Formula, Space group, System, Functional, Remark, Result, measured
ordered Mg0.125Cd0.875S0.75Se0.25, P3m1, -, r2SCAN, -, mass density 4.642 g/cm^3; ⟨dNN⟩ 2.544 Å; cell parameter a 4.189 Å; c 27.34 Å; mean bond length between the Cd site and its 4 nearest neighbours 2.576 Å, -
W4S5Se3, Cm, Cm order with 55% unlike pairs, PBE+D3(BJ), -, mass density 8.503 g/cm^3; ⟨dNN⟩ 2.437 Å; cell parameter a 12.96 Å; lattice parameter b 6.407 Å; c 5.542 Å; conventional-cell β 105.9 degrees, -
cesium fluoride, P63/mmc, -, PBEsol, -, mass density 3.966 g/cm^3; ⟨dNN⟩ 2.871 Å; cell parameter a 4.973 Å; c 5.938 Å; d_min(Cs–any atom) 2.871 Å, "CsF (NaCl structure, Fm-3m): density = 4.627 g/cm³"
CsCl-type ErZn, -, -, PBEsol, not the ground state, mass density 8.962 g/cm^3; ⟨dNN⟩ 3.036 Å; cell parameter a 3.506 Å; mean bond length between the Er site and its 8 nearest neighbours 3.036 Å, a = 3.531 Å (CsCl type)
hexagonal WO3, P6/mmm, -, PBEsol, -, mass density 6.420 g/cm^3; ⟨dNN⟩ 1.902 Å; cell parameter a 7.392 Å; c 3.801 Å; d_min(W–any atom) 1.901 Å, "a = 7.298, c = 3.899 Å (powder, diffraction); WO3 (P21/c): density = 7.16 g/cm³"
Co2PAs, P-6m2, -, PBEsol, -, mass density 7.505 g/cm^3; ⟨dNN⟩ 2.310 Å; cell parameter a 3.414 Å; c 4.904 Å; mean bond length between the As site and its 6 nearest neighbours 2.346 Å, -
ordered Mg0.25Cd0.25Zn0.5Te, P3m1, -, PBE, -, mass density 4.976 g/cm^3; ⟨dNN⟩ 2.736 Å; cell parameter a 4.492 Å; c 14.86 Å; mean bond length between the Te site and its 4 nearest neighbours 2.764 Å, -
2H-indium arsenide, -, -, PBEsol, doubtful, mass density 5.613 g/cm^3, "InAs (phase not stated): density = 5.67 g/cm³ (single crystal, 4 K)"